Computed values

We ran r2SCAN+SOC on monoclinic MoTiHf₂N₄ in P2/m and found that its enthalpy of formation is -1.51 eV per atom.
We ran hybrid DFT (HSE06) on A15 PtMo₃ in Pm3̄n (remark: doubtful: it includes the strain energy of another functional's geometry) and found that its enthalpy of formation is -0.06 eV per atom.
When YAg in P63/mmc is calculated with DFT (LDA) (remark: doubtful: it includes the strain energy of another functional's geometry), the enthalpy of formation is -0.09 eV per atom. Experiment gives YAg (Pm-3m) a formation enthalpy of -53.6 kJ/mol.
When triclinic GaAlAg₂S₂Te₂ in P1 is calculated with r2SCAN+D3(BJ)+SOC, the enthalpy of formation is -0.55 eV per atom.
When Zr2TaAuN in P4/mmm is calculated with MACE-MPA-0 (machine-learned potential), the enthalpy of formation is -0.86 eV per atom.
When Ta4C2Se2TeS in Cm is calculated with BEEF-vdW, the enthalpy of formation is -0.76 eV per atom.
When Mo3Rh5 in Amm2 is calculated with MACE-MPA-0 (machine-learned potential), the enthalpy of formation is -0.21 eV per atom.
We ran SCAN+rVV10 on rhombohedral ordered AlSe₀.₅S₀.₅ in R3m (remark: doubtful: it relaxed to a cell whose proportions differ from the given one's by over 8%) and found that its enthalpy of formation is -0.60 eV per atom.
We ran DFT (r2SCAN) on orthorhombic W₅Nb₃ in Pmm2 and found that its enthalpy of formation is 0.08 eV per atom.
When Rb2Li2OBr2 in I4/mmm is calculated with MACE-MPA-0 (machine-learned potential), the enthalpy of formation is -1.57 eV per atom.
When monoclinic Zn₂Be₂Te₃Se in Pm is calculated with DFT-PBEsol, the enthalpy of formation is -0.42 eV per atom.
When HfV2N3 in P-6m2 is calculated with DFT-PBEsol, the enthalpy of formation is -1.31 eV per atom.
When orthorhombic Rb₃CsTeHI in Imm2 is calculated with PET-MAD-S 1.6+D3(BJ) (machine-learned potential), the enthalpy of formation is -1.14 eV per atom.
We ran DFT (r2SCAN) on rhombohedral Ti₄CN₃ in R3̄m and found that its enthalpy of formation is -1.74 eV per atom.
We ran GAM on orthorhombic HfCuYS₄ in Imma (remark: doubtful: it includes the strain energy of another functional's geometry) and found that its enthalpy of formation is -1.11 eV per atom.
We ran DFT (LDA) on tetragonal Sn₂Mn₂Ca in I4/mmm (remark: doubtful: it includes the strain energy of another functional's geometry) and found that its enthalpy of formation is 0.01 eV per atom.